First-principles data

Calculations on ordered Na1.75Li0.25S (Pm) with r2SCAN meta-GGA yield a me* of 0.29 m0.
Calculations on SrCuBi (I41md) with mBEEF yield a density of electronic states g(E) within roughly 0.2 eV on either side of the Fermi level of 0.206 states/eV per atom.
With GGA-PBEsol, we obtain for La3SeS2 (P-3m1) (on the lattice of Y3SeS2) an intrinsic resistivity at 300 K of 11.7 uOhm cm.
Calculations on IrRhCdGa (F-43m) with optB86b-vdW yield a heat of formation of -0.19 eV atom⁻¹.
With GGA-PBEsol, we obtain for the cadmium scandium sulfide CdSc2S4 (P-42m) a directionally averaged hole effective mass (harmonic mean) of 1.494 m0, a Voigt–Reuss–Hill shear modulus of 10.02 GPa, a Young's modulus E in the Hill approximation of 26.91 GPa, a stiffness matrix element C11 of 37.97 GPa and a stiffness matrix element C12 of 27.62 GPa.
With DFT-LDA, we obtain for BaSrCu2S2F2 (P4mm) a theoretical Eg^dir of 1.469 eV.
Calculations on Mg1 O4 Te1 (I-4) with HSE06 hybrid DFT yield a mass density of 2.642 g/cm^3, a ⟨dNN⟩ of 1.819 Å, an a of 5.736 Å, a c-axis lattice parameter of 8.249 Å and a mean Te-site bond distance (CN = 4) of 1.796 Å.
Calculations on Pb2 S3 Se1 Sn2 (Cm) with GGA-PBEsol (remark: without LO-TO splitting) yield a highest optical phonon frequency at Γ of 216 cm⁻¹.
Calculations on the potassium silver zirconium selenide KAg3ZrSe4 (P-43m) (ε_[110] = +0.8%, uniaxial) with PET-OMat-S (machine-learned potential) yield a total energy per atom referenced to zero strain of 0.092 meV/atom and a uniaxial stress σ (positive in tension) of 0.090 GPa.
With PET-OMat-S (machine-learned potential), we obtain for C4 Mo2 Si1 Zr1 (P3m1) (+0.5% isotropic strain within the (10-10) plane) a lowest q = 0 optical phonon frequency ν_opt (minus sign if imaginary) of 87.88 cm⁻¹.
With SCAN+rVV10, we obtain for Ge1 Si2 (P-3m1) (+1.5% isotropic strain within the (0001) plane) a total energy per atom referenced to zero strain of 5.728 meV/atom and a mean in-plane stress (negative in compression) of 3.084 GPa.
Calculations on the Hf-Ga-Bi compound Hf2GaBi3 (P-4m2) (-1.5% isotropic strain within the (001) plane) with PET-MAD-S 1.6 (machine-learned potential) yield a lowest q = 0 optical phonon frequency ν_opt (minus sign if imaginary) of 53.37 cm⁻¹.
With HISS, we obtain for the Ti-Al-Ru compound TiAlRu2 (C2/m) a theoretical energy band gap of 0.00 eV.
With r²SCAN+D4, we obtain for Na2Bi2O2SSe (P4mm) (-0.75% uniaxial strain along [001]) (remark: without LO-TO splitting) a highest optical phonon frequency at Γ of 452 cm⁻¹.
With HSE06 hybrid DFT, we obtain for Ba2NiTeO6 (Fm-3m) (remark: not the ground state) a net magnetization of 0.20 Bohr magnetons per atom.
Calculations on gallium antimonide (+2.4% [001]/[110] shear strain) with r2SCAN meta-GGA (remark: without LO-TO splitting) yield a highest optical phonon frequency at Γ of 226 cm⁻¹. Measurements on GaSb (F-43m) find a highest zone-centre phonon of 226 cm⁻¹ (by Raman scattering, on a bulk sample).
With HSE06 hybrid DFT, we obtain for NbNiCu (I4mm) (remark: doubtful: the k-mesh, or the interpolation on it, may be too coarse) a density of electronic states g(E) within roughly 0.2 eV on either side of the Fermi level of 0.153 states/eV per atom and a mean magnitude of the group velocity on the Fermi surface of 2.917 10⁵ m/s.
Calculations on the Mg-Y-Ag compound Mg2YAg3 (P4/mmm) with GGA-PBEsol yield a density of electronic states g(E) within roughly 0.2 eV on either side of the Fermi level of 0.523 states/eV per atom, a Voigt–Reuss–Hill shear modulus of 32.46 GPa, a Young's modulus E in the Hill approximation of 84.42 GPa, a stiffness matrix element C11 of 93.23 GPa, a stiffness matrix element C12 of 55.33 GPa and a stiffness matrix element C13 of 58.66 GPa.
Calculations on the lanthanum indium silicide La2InSi (Fm-3m) (cell parameters taken from La2InGa) with N12-SX yield a theoretical energy band gap of 0.00 eV.
Calculations on ZrWSeTe3 (P3m1) with r²SCAN+rVV10 yield a lowest q = 0 optical phonon frequency ν_opt (minus sign if imaginary) of 19.51 cm⁻¹.
Calculations on the beryllium carbide Be2C3 (Pnnm) (ε_[010] = +3.6%, uniaxial) with GGA-PBEsol yield a V/N of 8.2 Å^3/atom.
Calculations on ordered Al1.5In0.5S3 (Cm) (+1% isotropic strain within the (001) plane) with r2SCAN meta-GGA yield an εs of 6.6.
Calculations on ordered Sn0.25Si0.75 (R-3m) with GGA-PBEsol yield a lowest q = 0 optical phonon frequency ν_opt (minus sign if imaginary) of 47.89 cm⁻¹.
With r2SCAN meta-GGA, we obtain for the Ti-Ta-Ru-Al compound TiTa2Ru5Al2 (P4/mmm) a V/N of 14.6 Å^3/atom.
With r2SCAN meta-GGA, we obtain for the strontium magnesium antimonide Sr2MgSb2 (Cmc21) an average electronic part of the relative permittivity of 8.281 and a mean long-wavelength refractive index of 2.878.
With GGA-PBEsol, we obtain for sodium bismuth sulfide (Pm) (remark: without LO-TO splitting) a highest optical phonon frequency at Γ of 280 cm⁻¹.
With GGA-PBEsol, we obtain for Mg2Cd3S5 (Imm2) (+1% biaxial strain in the (100) plane) a total energy per atom referenced to zero strain of 1.322 meV/atom and a mean in-plane stress (negative in compression) of 0.893 GPa.
Calculations on Ba1 Ni1 O8 Si2 Sr2 (P-3m1) with MACE-MPA-0 (machine-learned potential) yield a Voigt–Reuss–Hill shear modulus of 54.33 GPa, a Young's modulus E in the Hill approximation of 138.9 GPa, a stiffness matrix element C11 of 176.2 GPa, a stiffness matrix element C12 of 77.48 GPa, a stiffness matrix element C13 of 51.44 GPa and a stiffness matrix element C33 of 227.9 GPa.
With PET-OMAD-S (machine-learned potential), we obtain for the scandium aluminum nitride Sc5AlN6 (Pmmm) a bulk modulus B of 205 GPa.
With GFN1-xTB (tight binding), we obtain for Al4 As2 P1 Sb1 (P-4m2) a V/N of 22.4 Å^3/atom.
Calculations on the Ba-Sr-In compound Ba2SrIn2 (P-3m1) with GGA-PBEsol (remark: without LO-TO splitting) yield a highest optical phonon frequency at Γ of 119 cm⁻¹.
With GGA-PBEsol, we obtain for the strontium cadmium bismuth fluoride SrCdBiF (P4/nmm) (ε_[110] = +1%, uniaxial) (remark: without LO-TO splitting) a highest optical phonon frequency at Γ of 218 cm⁻¹.